Simulation summary

Within WC, the scheelite-type LuPO₄ (001) surface (13.7 Å thick) (remark: doubtful: it includes the strain energy of another functional's geometry) is found to have an E_surf of 0.93 J/m2.

As measured, HgZnC4N4Se4 (I-4) has a = 11.272, c = 4.698 Å (293 K, diffraction). HgZnC₄N₄Se₄ (space group I4̄) was studied in r²SCAN, where its a equals 11.30 Å and its cell parameter along the c axis equals 4.880 Å.

LaNiRhSn₂ (space group P4/nmm) was studied in r²SCAN, where its N(E) within ~0.4 eV of E_F equals 0.519 states/eV per atom.

Zr₃TiCo₂Ni₂Ge₄ (space group Pm) was studied in LDA (remark: doubtful: it includes the strain energy of another functional's geometry), where its mixing enthalpy with respect to Pmc21 Zr₂CoNiGe₂ and Pmc21 Ti₂CoNiGe₂ equals 7.355 meV/atom.